Calculated properties

According to GGA-PBEsol, ordered PbS0.25Te0.75 (100) (C2/m, no. 12) (film 21.8 angstroms in thickness) has a calculated lowest direct bandgap of 0.723 eV.
At the BEEF-vdW level, RhAsTe (Pca21, no. 29) shows a calculated lowest direct bandgap of 0.966 eV.
At the HSE level, PdScP (001) (Pnma, no. 62) (film 3.7 angstroms in thickness) shows a calculated lowest direct bandgap of 0.538 eV.
At the vdW-DF level, Li6S2Se (101) (I4/mmm, no. 139) (film 15.8 angstroms in thickness) shows a calculated lowest direct bandgap of 3.779 eV.
According to HLE16, the (10-10) surface of ScAl5N6 (P31m) (14.3 Å film) has a calculated lowest direct bandgap of 4.049 eV.
At the HSE level, ordered Cd0.25Zn0.75Te (R3m, no. 160) shows a calculated lowest direct bandgap of 1.780 eV.
At the HSE level, Li2KF3 (100) (I4/mmm, no. 139) (film 9.4 angstroms in thickness) shows a calculated lowest direct bandgap of 7.914 eV.
At the HSE06@PBE level, α-ReCsO4 (I41/amd, no. 141) shows a calculated lowest direct bandgap of 5.944 eV.
According to r2SCAN+D3(BJ), CdGeN2 (110) (I-42d, no. 122) (film 6.9 angstroms in thickness) has a calculated lowest direct bandgap of 1.550 eV.
At the HSE level, Rb2MgCl2I2 (I4/mmm) shows a calculated lowest direct bandgap of 4.620 eV and a direction-averaged hole mass mh (harmonic mean) of 1.116 mₑ.
At the HISS level, VCs3O2S2 (100) (Imm2, no. 44) (film 9.8 angstroms in thickness) shows a calculated lowest direct bandgap of 3.391 eV.
According to HSEsol, a free-standing 2D crystal of SrH2S2 (P-3m1, no. 164) (4-layer stack) has a calculated lowest direct bandgap of 4.697 eV and a direction-averaged hole mass mh (harmonic mean) of 0.779 mₑ.
At the HLE16 level, CdBeSe2 (110) (I-42d, no. 122) (film 8.0 angstroms in thickness) shows a calculated lowest direct bandgap of 3.113 eV.
According to r²SCAN, B3 AlAs (110) (film 4.0 angstroms in thickness) has a calculated lowest direct bandgap of 2.586 eV. Experimentally, bulk AlAs (F-43m) has a smallest direct gap of 3.0 eV (298 K).
At the HSE level, the (100) surface of Mg2CdZnO4 (I-42m) (11.8 Å film) shows a calculated lowest direct bandgap of 1.046 eV.
According to sX-LDA, In2AsBi (110) (I-42d, no. 122) (film 9.2 angstroms in thickness) has a calculated lowest direct bandgap of 0.728 eV.
According to sX-LDA, YbBr2 (010) (Pnnm, no. 58) (film 10.1 angstroms in thickness) (remark: 4f levels left out) has a calculated lowest direct bandgap of 5.119 eV.
According to HISS, In2BaTe4 (100) (I422, no. 97) (film 8.5 angstroms in thickness) has a calculated lowest direct bandgap of 2.542 eV.
According to GGA-PBEsol, ordered MgS0.5Se0.5 (110) (I-42d, no. 122) (film 6.1 angstroms in thickness) has a calculated lowest direct bandgap of 2.811 eV.
At the r2SCAN+rVV10 level, a free-standing 2D crystal of ordered W0.75Mo0.25S2 (Pm, no. 6) (2-layer stack) shows a calculated lowest direct bandgap of 1.790 eV. Measurements on W0.75Mo0.25S2 (alloy, P63/mmc) find a band gap of 2.27 eV (1 layer, 300 K, scanning tunnelling spectroscopy).
According to r²SCAN, Cd5SeTe4 (I-4m2) has a calculated lowest direct bandgap of 1.045 eV. In experiments on Cd5SeTe4 (alloy, F-43m), the band gap is 1.43 eV (photoluminescence).
At the vdW-DF-cx level, InFrO2 (110) (I-42d, no. 122) (film 20.2 angstroms in thickness) shows a calculated lowest direct bandgap of 1.341 eV.
According to HSE06+D3, a sheet of Hf2Pt2S3Se5 (Cm) (1 layer) has a calculated lowest direct bandgap of 1.602 eV.
According to HSE, the (100) surface of Cd3Hg2S3Se2 (C2) (9.4 Å film) has a calculated lowest direct bandgap of 2.226 eV.